Q: What does r²SCAN give for Mo substituting for V (site 2 of 3) in Ba2V3O9 (space group P21) (1 in 6)?
A: The length of lattice vector a is 8.634 angstrom, the b-axis lattice constant is 5.802 angstrom, the c-axis lattice parameter is 9.519 angstrom, the average distance from the dopant site to its 4 nearest neighbors is 1.767 angstrom and the relative change in volume per atom is 2.807 %.

Q: What does r²SCAN give for V₂CS (space group R3̄m)?
A: The length of lattice vector a is 3.106 angstrom and the c-axis lattice parameter is 16.41 angstrom.

Task: estimate the r²SCAN result for AlCuPt₂ (space group Pmmm).
Answer: length of lattice vector a 2.835 angstrom, b-axis lattice constant 3.440 angstrom and c-axis lattice parameter 5.639 angstrom

Task: estimate the PBEsol result for the point defect Sb_{Se} in a sheet of VZr₂Se₆ (on 1 of 24 sublattice sites).
Answer: length of lattice vector a 6.205 angstrom, geometric thickness (center to center of the outermost atoms) 3.571 angstrom, average distance from the dopant site to its 3 nearest neighbors 2.887 angstrom and per-atom area change ΔA/A_0 -0.703 %

Task: estimate the r²SCAN result for AlZr₃C (space group Cmcm).
Answer: length of lattice vector a 3.409 angstrom, b-axis lattice constant 11.67 angstrom, c-axis lattice parameter 9.151 angstrom, calculated density 5.705 g/cm^3, mean distance to the closest neighbouring atom 2.434 angstrom and average distance between Zr and its 2 nearest neighbours 2.313 angstrom

Task: estimate the r²SCAN result for the point defect Sn_{V} in VAgRb₂Se₄ (space group Fddd) (on 1 of 4 sublattice sites).
Answer: length of lattice vector a 6.137 angstrom, b-axis lattice constant 13.81 angstrom, c-axis lattice parameter 24.16 angstrom, average distance from the dopant site to its 4 nearest neighbors 2.536 angstrom and relative change in volume per atom 1.637 %

Q: What does r²SCAN give for the point defect Al_{Ga} in GaNiPd (space group P4/nmm) (on 1 of 8 sublattice sites)?
A: The length of lattice vector a is 3.528 angstrom, the c-axis lattice parameter is 6.428 angstrom, the average distance from the dopant site to its 9 nearest neighbors is 2.478 angstrom and the relative change in volume per atom is -0.179 %.

Q: What does r²SCAN give for InPd (space group P6/mmm)?
A: The length of lattice vector a is 5.606 angstrom and the c-axis lattice parameter is 4.478 angstrom.

Q: What does r²SCAN give for Hf substituting for Sc in Sr2ScBiO6 (space group P21/c) (1 in 4)?
A: The length of lattice vector a is 5.806 angstrom, the b-axis lattice constant is 5.866 angstrom, the c-axis lattice parameter is 10.07 angstrom, the average distance from the dopant site to its 6 nearest neighbors is 2.077 angstrom and the relative change in volume per atom is 1.525 %.

Q: What does HSE06 give for the point defect Rh_{Si} in Si₂CN₄ (space group Aea2) (doped with 6.25% rhodium) (remark: doubtful: the cells may differ in a second way, such as a distortion that only some of them made, so their differences needn't come from the stated change)?
A: The length of lattice vector a is 5.496 angstrom, the b-axis lattice constant is 13.73 angstrom, the c-axis lattice parameter is 4.865 angstrom, the average distance from the dopant site to its 4 nearest neighbors is 1.948 angstrom and the relative change in volume per atom is -1.530 %.

Q: What does r²SCAN give for Ca2YCu9 (space group C2/m)?
A: The length of lattice vector a is 8.823 angstrom, the b-axis lattice constant is 5.094 angstrom and the c-axis lattice parameter is 8.873 angstrom.

Q: What does r²SCAN give for the point defect Sn_{In} (site 1 of 7) in In₇P₅Sb₂ (space group P1) (on 1 of 14 sublattice sites)?
A: The length of lattice vector a is 4.338 angstrom, the b-axis lattice constant is 7.445 angstrom, the c-axis lattice parameter is 12.95 angstrom, the average distance from the dopant site to its 4 nearest neighbors is 2.732 angstrom and the relative change in volume per atom is 0.994 %.

Task: estimate the r²SCAN result for Zr4Mo4CN7 (space group Pm).
Answer: length of lattice vector a 5.235 angstrom, b-axis lattice constant 3.028 angstrom and c-axis lattice parameter 11.43 angstrom

Experimentally, CaAlSiH (P3m1) has a = 4.133, c = 4.761 Å (powder).
Task: estimate the HSE06 result for CaAlSiH (space group P3m1).
Answer: length of lattice vector a 4.126 angstrom, c-axis lattice parameter 4.726 angstrom, calculated density 2.292 g/cm^3, mean distance to the closest neighbouring atom 2.085 angstrom and smallest interatomic separation 1.741 angstrom

Task: estimate the HSE06 result for MgCdS2 (space group Cm).
Answer: length of lattice vector a 13.26 angstrom, b-axis lattice constant 8.189 angstrom, c-axis lattice parameter 9.706 angstrom, calculated density 3.465 g/cm^3, mean distance to the closest neighbouring atom 2.479 angstrom and angle between the a and c axes of the conventional cell 133.0 degrees

Q: What does r²SCAN give for Ca₈As₅S (space group I4̄)?
A: The length of lattice vector a is 8.851 angstrom and the c-axis lattice parameter is 8.912 angstrom.

Q: What does r²SCAN give for CaSrRb₂As₂ (space group P4̄m2)?
A: The length of lattice vector a is 5.300 angstrom and the c-axis lattice parameter is 7.980 angstrom.

Q: What does r²SCAN give for the point defect Mo_{Ti} (site 1 of 7) in Nb₃Ti₁₃ (space group Amm2) (on 1 of 26 sublattice sites)?
A: The length of lattice vector a is 6.524 angstrom, the b-axis lattice constant is 8.980 angstrom, the c-axis lattice parameter is 9.443 angstrom, the average distance from the dopant site to its 10 nearest neighbors is 2.827 angstrom and the relative change in volume per atom is -0.803 %.

Q: What does r²SCAN give for the point defect O_{As} (site 3 of 3) in Ga₅InPAs₅ (space group P2) (on 1 of 10 sublattice sites)?
A: The length of lattice vector a is 5.656 angstrom, the b-axis lattice constant is 5.634 angstrom, the c-axis lattice parameter is 8.860 angstrom, the average distance from the dopant site to its 4 nearest neighbors is 2.187 angstrom and the relative change in volume per atom is -3.936 %.

Q: What does PBEsol give for the point defect Al_{Ni} in NiCoFeMn (space group I4̄m2) (doped with 12.5% aluminum)?
A: The length of lattice vector a is 3.469 angstrom, the c-axis lattice parameter is 6.966 angstrom, the average distance from the dopant site to its 12 nearest neighbors is 2.495 angstrom and the relative change in volume per atom is 1.160 %.

Task: estimate the HSE06 result for BeCN₂ (space group I4̄m2).
Answer: length of lattice vector a 2.978 angstrom, c-axis lattice parameter 8.533 angstrom, calculated density 2.152 g/cm^3, mean distance to the closest neighbouring atom 1.350 angstrom and smallest interatomic separation 1.217 angstrom

Task: estimate the r²SCAN result for As substituting for Al in Ta2AlC MAX phase (space group P63/mmc) (1 in 8).
Answer: length of lattice vector a 3.094 angstrom, c-axis lattice parameter 13.74 angstrom, average distance from the dopant site to its 12 nearest neighbors 2.943 angstrom and relative change in volume per atom -0.304 %

Task: estimate the r²SCAN result for the point defect Sn_{Sb} in B₅As₃Sb₂ (space group C2) (on 1 of 6 sublattice sites).
Answer: length of lattice vector a 11.07 angstrom, b-axis lattice constant 4.969 angstrom, c-axis lattice parameter 7.845 angstrom, average distance from the dopant site to its 4 nearest neighbors 2.261 angstrom and relative change in volume per atom -0.054 %

Task: estimate the r²SCAN result for the point defect Zr_{Sr} in RhRuSrP₂ (space group I4̄m2) (on 1 of 5 sublattice sites).
Answer: length of lattice vector a 3.956 angstrom, c-axis lattice parameter 11.50 angstrom, average distance from the dopant site to its 16 nearest neighbors 3.374 angstrom and relative change in volume per atom -3.071 %